DFT results

revPBE gives ZrHfC2 (space group P4/mmm, tetragonal) (remark: doubtful: it includes the strain energy of another functional's geometry) a relative energy vs. R-3m ordering of 0.363 meV/atom.

GGA-PBE gives 4H-silicon carbide (space group P63mc, hexagonal) (relaxed from P63mc polymorph 1) an atomic volume of 10.6 Å³ per atom. In experiments on SiC (R3m), the volume is 10.33 Å³/atom (diffraction).

HSE06 predicts that Sr2NaSiI (space group P4mm, tetragonal) (strained +6.75% in shear between [100] and [001]) has a calculated energy band gap of 0.28 eV.

GGA-PBE predicts that tin nitride (Sn3N4) (space group P31c, trigonal) (remark: doubtful) has a directionally averaged hole effective mass (harmonic mean) of 1.534 m_e.

SCAN gives K2SnCl6 (space group P21/c) an atomic volume of 28.0 Å³ per atom. In experiments on K2SnCl6 (P4/mnc), the volume is 27.61 Å³/atom (diffraction).

PBEsol+D3(BJ) predicts that Mg5Se4Te (space group I-4m2) has a calculated direct gap E_g,dir of 2.085 eV.

SevenNet-l3i5+D3(BJ) (machine-learned potential) gives CdHgS2 (space group P3m1, trigonal) an atomic volume of 25.7 Å³ per atom.

HSEsol predicts that a two-dimensional structure of BiSb3Te6 has an ionization energy of 5.50 eV.

GGA-PBEsol gives a two-dimensional structure of VWS2Te2 (+3% equibiaxial in-plane strain) a net magnetization of 0.00 μB/atom.

PBE+U predicts that CuSrBaO3 (space group Imm2, orthorhombic) (remark: doubtful: it includes the strain energy of another functional's geometry) has a ΔE relative to the C2/m ordered structure (56% unlike pairs) of 7.996 meV/atom.

r²SCAN gives sodium bismuth sulfide (NaBiS2) (space group P-6m2, hexagonal) an atomic volume of 29.8 Å³ per atom.

WC predicts that NbVN2 (space group Pmm2) (+2.25% biaxial strain in the (001) plane) has an atomic volume of 9.9 Å³ per atom.